| formula | symmetry | method | volume per atom [Å³/atom] | observed |
|---|---|---|---|---|
| CuZn2GaTe4 | I-42m | r2SCAN | 27.9 | - |
| alpha-magnesium silver antimonide | - | r2SCAN+rVV10 | 22.1 | volume = 22.27 Å³/atom (diffraction) |
| SrZn2O3 | Cmc21 | HSE06 | 14.3 | - |
| SrEr2O4 | Pnma | HSE06 | 14.2 | - |
| BiAsSe3 | R3m | r2SCAN+rVV10 | 26.0 | - |
| Co47Ga16Sn | Fmm2 | r2SCAN | 11.6 | - |
| Cu23MnO24 | P-1 | r2SCAN+U | 10.8 | - |
| HgSb4Te7 | P-3m1 | HSE06+D3 | 29.6 | - |
| Cu16OsMo7O32 | P1 | HSEsol | 13.1 | - |
| Zn3Sb2 | C2/m | r2SCAN+rVV10 | 24.7 | - |
| La3IrSn | Pnma | r2SCAN | 31.0 | - |
| CeNi5B2 | Immm | r2SCAN | 11.2 | - |